First-principles data

tetragonal barium titanium oxide (P4mm, #99), -1.5% (100) biaxial strain by rigid-ion Morse (force field) (remark: doubtful) → volume 12.7 Å³/atom; vs measured: unstrained BaTiO3 (P4mm): volume = 12.85 Å³/atom (diffraction)
Sb4S4BrI3 (Pm, #6) by PBE+D3 (remark: doubtful: it includes the strain energy of another functional's geometry) → formation energy -0.50 eV/atom
Al2Ga2P2AsSb (Cm, #8) by GW (G0W0@PBE) → calculated band gap 1.34 eV
GST-124, ultrathin sheet, +3% in-plane biaxial strain by PBEsol → mean distance to the nearest neighbour 2.981 Å, height between the outermost atoms 10.64 Å, shortest distance from Ge to its first shell of neighbours 2.839 Å, longest distance from Ge to its first shell of neighbours 2.839 Å
Cu12Sn2SiGe (Fmm2, #42), -3% (010) biaxial strain by PW91 → calculated band gap 0.00 eV
inverse spinel dizinc stannate (Imma, #74) by HSE06@PBE → calculated band gap 2.81 eV
TiNbPt4Al2 (P4/mmm) by PBE → density 13.00 g/cm³, mean distance to the nearest neighbour 2.746 Å, lattice constant a 4.052 Å, lattice constant c 7.589 Å, mean distance from the Pt site to its 8 nearest neighbours 2.776 Å
PbSi5C3Ge3 (P3m1), +2.25% uniaxial strain along [1-100] by GFN1-xTB (tight binding) → density of states within about 0.4 eV of the Fermi level 0.103 states/eV per atom, energy relative to the unstrained cell 3.120 meV/atom, uniaxial stress, positive in tension 2.434 GPa
NaBiS2 (R-3m), +3% uniaxial strain along [11-20] by r2SCAN → volume 24.2 Å³/atom
NbMoN2 (niobium molybdenum nitride) (P-6m2, #187) by PBEsol (remark: without LO-TO splitting) → highest zone-center phonon frequency 576 cm-1
Al2B3N5 (Cm, #8), -4.5% biaxial strain in (001), no Poisson relaxation by PET-OMat-S (machine-learned potential) → energy relative to the unstrained cell 65.95 meV/atom, mean in-plane stress, positive in tension -29.16 GPa
Sc2CrRh5B2 (scandium chromium rhodium boride) (P4/mbm, #127) by PBE → net magnetic moment 0.28 μB/atom
HfSn3S6Se2 (Cm) by GLLB-SC → mean electron effective mass 0.40 m_e
YInSc2Al2N6 (C2), +1.6% uniaxial strain along [010] by HSE03 → calculated band gap 2.46 eV
MgCd2SeTe2 (Cm, #8) by r2SCAN+D4 → volume 32.0 Å³/atom
rutile chromium(IV) oxide (P4_2/mnm, #136) by PBEsol → volume 9.3 Å³/atom; vs measured: volume = 9.50 Å³/atom (diffraction)
CuCl (I41/amd), +1.6% uniaxial strain along [100] by PBEsol → energy relative to the unstrained cell 0.153 meV/atom, uniaxial stress, positive in tension 0.272 GPa
Na5Cl3I2 (C2/m, #12), -1% (001) biaxial strain by PBE → mean electron effective mass 0.35 m_e
Os2Si3 (Pbcn), -1.5% biaxial strain in the (001) plane by PBE0@PBE → calculated band gap 1.76 eV; vs measured: unstrained Os2Si3 (orthorhombic, Pbcn): band gap = 2.3 eV
WMoO6 (tungsten molybdenum oxide) (P4/mmm, #123) by PBEsol → lattice constant a 3.794 Å, lattice constant c 7.588 Å, density 5.713 g/cm³, mean distance to the nearest neighbour 1.896 Å
HfVN2 (hafnium vanadium nitride) (Pmmm, #47), -1.5% (001) biaxial strain by PBE → volume 10.4 Å³/atom
Sn3GeO8 (Cmmm) by rigid-ion Morse (force field) → volume 11.3 Å³/atom
Ti2CuZnSi4 (P-4m2) by PBEsol → volume 13.6 Å³/atom
Sc2InAlN4 (scandium indium aluminum nitride) (R-3m, #166), -1.2% (0001) biaxial strain by PBEsol → lattice constant a 3.107 Å, lattice constant c 30.54 Å, density 5.614 g/cm³, mean distance to the nearest neighbour 2.175 Å, shortest distance from N to its first shell of neighbours 2.117 Å, longest distance from N to its first shell of neighbours 2.274 Å
elemental sulfur (C2/m, #12) by PBEsol → volume 16.8 Å³/atom; vs measured: S (Fddd): volume = 25.78 Å³/atom (diffraction)
epsilon-zirconium(II) hydride by PBE → volume 9.3 Å³/atom; vs measured: volume = 9.13 Å³/atom (diffraction)
orthorhombic barium indium oxide, uniaxially strained by -0.75% along [100] by HSE06@PBE → calculated smallest direct gap 2.284 eV; vs measured: Ba2In2O5 (Ima2): optical gap = 2.94 eV (at an unstated temperature, by diffuse reflectance spectroscopy, on a polycrystal)
ZnPtP2 (zinc platinum phosphide) (R3m, #160) by PBEsol → density 7.057 g/cm³, mean distance to the nearest neighbour 2.292 Å, lattice constant a 3.844 Å, lattice constant c 17.79 Å, mean distance from the Pt site to its 4 nearest neighbours 2.290 Å
CdSnSTe (R3m, #160) by PBE → volume 26.8 Å³/atom
TiPtSi (titanium platinum silicide) (F-43m, #216) by GW (G0W0@PBE) → calculated band gap 1.29 eV
WPBr (P-6m2, #187), with the lattice vectors of WAsBr by rev-vdW-DF2 → density of states within about 0.2 eV of the Fermi level 0.875 states/eV per atom
orthorhombic palladium monosilicide by PBE → density of states within about 0.4 eV of the Fermi level 0.263 states/eV per atom